formula	symmetry	experiment	method	result
Li2MgSb2Te3Ti3	P6_3mc	-	r2SCAN+DMFT at 600 K with a fixed double counting, paramagnetic	band gap of the paramagnetic state from DMFT 0.0 eV; maximum instantaneous local moment along a single axis (DMFT) 1.88 μ_B; max. long-lived local moment mz (DMFT, PM phase) 1.26 μ_B
AlBaSn3	Pnma	-	DFT-r2SCAN	formation energy -0.34 eV atom⁻¹
scandium chromite	Pnma	ordered moment 2.7 μB (for Cr, at 1.5 K, by neutron diffraction, on a powder)	DFT-r2SCAN	largest atomic magnetic moment 2.32 μ_B; magnetization 0.00 T; energy gain of the FM state over the most stable alternative spin configuration -22 meV per magnetic atom
MgCdSb2	R3m	-	r2SCAN+rVV10	V/N 32.4 A^3/atom
lithium iron arsenide	P4/nmm	bulk modulus 57.3 GPa (powder, X-ray diffraction in a helium-loaded diamond anvil cell)	DFT-r2SCAN	bulk modulus 51 GPa
CuLa2O5Sr	P4/mbm	-	DFT-r2SCAN	V/N 14.8 A^3/atom
FNO2Zn4	P2_1/m	-	DFT-r2SCAN	bulk modulus 110 GPa
rubidium niobate	P-1	-	DFT-r2SCAN	bulk modulus 45 GPa